Computed values

Calculations on TaN (space group P63/mmc) with DFT (PBEsol) yield a V/N of 10 Å³ per atom. Experiment gives it a volume of 9.89 Å³/atom (diffraction).